DFT results

PET-OMAD-S (machine-learned potential) run on delafossite CuGaO2 (R-3m, #166), at 10 GPa finished: elastic constant C44 = 15.75 GPa, Poisson's ratio (Voigt–Reuss–Hill average) = 0.382
PBEsol run on Li2CuGe (F-43m, #216) finished: elastic constant C44 = 74.28 GPa, Poisson's ratio (Voigt–Reuss–Hill average) = 0.218, speed of sound (longitudinal, polycrystalline) = 5.169 km s⁻¹, S-wave velocity of the polycrystalline material = 3.106 km s⁻¹, Debye temperature from elastic constants = 438.0 K
SevenNet-l3i5 (machine-learned potential) run on TiTa3Al2C2 (P3m1, #156) finished: elastic constant C44 = 78.36 GPa, Poisson's ratio (Voigt–Reuss–Hill average) = 0.312, speed of sound (longitudinal, polycrystalline) = 5.237 km s⁻¹, S-wave velocity of the polycrystalline material = 2.735 km s⁻¹, Debye temperature from elastic constants = 374.5 K
PET-OMat-S (machine-learned potential) run on In3Sn (I4/mmm) finished: elastic constant C44 = 10.05 GPa, largest normal-mode wavenumber at the simulation cell's Brillouin-zone center = 99.81 1/cm, Poisson's ratio (Voigt–Reuss–Hill average) = 0.437
rev-vdW-DF2 run on graphite (C) (P6_3/mmc, #194), at 2 GPa finished: elastic constant C44 = 7.99 GPa, Poisson's ratio (Voigt–Reuss–Hill average) = 0.212; vs expt.: C (P63/mmc) at ambient pressure: C44 4.95 GPa (single crystal, 300 K); C (graphite, P63/mmc) at ambient pressure: Poisson's ratio 0.31 (polycrystal, 298 K, isotropic graphite, extrapolated to zero porosity)
PET-MAD-S 1.6 (machine-learned potential) run on Hf2CuAl (Fm-3m, #225) finished: elastic constant C44 = 51.99 GPa, Poisson's ratio (Voigt–Reuss–Hill average) = 0.409, speed of sound (longitudinal, polycrystalline) = 3.747 km s⁻¹, S-wave velocity of the polycrystalline material = 1.469 km s⁻¹, Debye temperature from elastic constants = 190.6 K
MACE-MPA-0 (machine-learned potential) run on TaVN2 (P-6m2, #187) finished: elastic constant C44 = 57.00 GPa, Poisson's ratio (Voigt–Reuss–Hill average) = 0.320, speed of sound (longitudinal, polycrystalline) = 6.038 km s⁻¹, S-wave velocity of the polycrystalline material = 3.109 km s⁻¹, Debye temperature from elastic constants = 482.1 K
PBEsol run on tetragonal LaVO4 (I4_1/amd, #141) finished: elastic constant C44 = 34.36 GPa, largest normal-mode wavenumber at the simulation cell's Brillouin-zone center = 869.3 1/cm, Poisson's ratio (Voigt–Reuss–Hill average) = 0.364, speed of sound (longitudinal, polycrystalline) = 5.882 km s⁻¹, S-wave velocity of the polycrystalline material = 2.721 km s⁻¹, Debye temperature from elastic constants = 370.6 K
PBEsol run on B2 WMo finished: elastic constant C44 = 128.8 GPa, Poisson's ratio (Voigt–Reuss–Hill average) = 0.297, speed of sound (longitudinal, polycrystalline) = 5.748 km s⁻¹, S-wave velocity of the polycrystalline material = 3.090 km s⁻¹, Debye temperature from elastic constants = 411.7 K
PBEsol run on Li2RhGa (F-43m) finished: elastic constant C44 = 65.18 GPa, Poisson's ratio (Voigt–Reuss–Hill average) = 0.314, speed of sound (longitudinal, polycrystalline) = 4.910 km s⁻¹, S-wave velocity of the polycrystalline material = 2.559 km s⁻¹, Debye temperature from elastic constants = 363.2 K
PET-OMat-S (machine-learned potential) run on LaMo2B2 (I4/mmm) finished: elastic constant C44 = 75.71 GPa, Poisson's ratio (Voigt–Reuss–Hill average) = 0.245, speed of sound (longitudinal, polycrystalline) = 4.924 km s⁻¹, S-wave velocity of the polycrystalline material = 2.861 km s⁻¹, Debye temperature from elastic constants = 375.1 K
PET-OMAD-S (machine-learned potential) run on PbSiGe2 (P-4m2, #115) finished: elastic constant C44 = 31.85 GPa, Poisson's ratio (Voigt–Reuss–Hill average) = 0.305, speed of sound (longitudinal, polycrystalline) = 3.781 km s⁻¹, S-wave velocity of the polycrystalline material = 2.004 km s⁻¹, Debye temperature from elastic constants = 225.3 K
PBEsol run on ZrCoAs (F-43m) finished: elastic constant C44 = 82.90 GPa, Poisson's ratio (Voigt–Reuss–Hill average) = 0.275, speed of sound (longitudinal, polycrystalline) = 6.068 km s⁻¹, S-wave velocity of the polycrystalline material = 3.381 km s⁻¹, Debye temperature from elastic constants = 444.7 K
PBEsol run on CsCl-type YCu finished: elastic constant C44 = 40.39 GPa, Poisson's ratio (Voigt–Reuss–Hill average) = 0.290, speed of sound (longitudinal, polycrystalline) = 4.505 km s⁻¹, S-wave velocity of the polycrystalline material = 2.449 km s⁻¹, Debye temperature from elastic constants = 299.3 K; vs expt.: C44 31.9 GPa, Poisson's ratio 0.3 (from measured elastic constants); YCu (Pnma): Debye temperature 260 K (calorimetric, calorimetry 2-80 K)
PET-OMAD-S (machine-learned potential) run on dolomite-type CdMgC2O6 (R-3) finished: elastic constant C44 = 41.09 GPa, Poisson's ratio (Voigt–Reuss–Hill average) = 0.304, speed of sound (longitudinal, polycrystalline) = 6.417 km s⁻¹, S-wave velocity of the polycrystalline material = 3.405 km s⁻¹, Debye temperature from elastic constants = 520.8 K
LDA run on LiAu3 (Pm-3m) finished: elastic constant C44 = 51.56 GPa, Poisson's ratio (Voigt–Reuss–Hill average) = 0.376, speed of sound (longitudinal, polycrystalline) = 3.519 km s⁻¹, S-wave velocity of the polycrystalline material = 1.567 km s⁻¹, Debye temperature from elastic constants = 210.5 K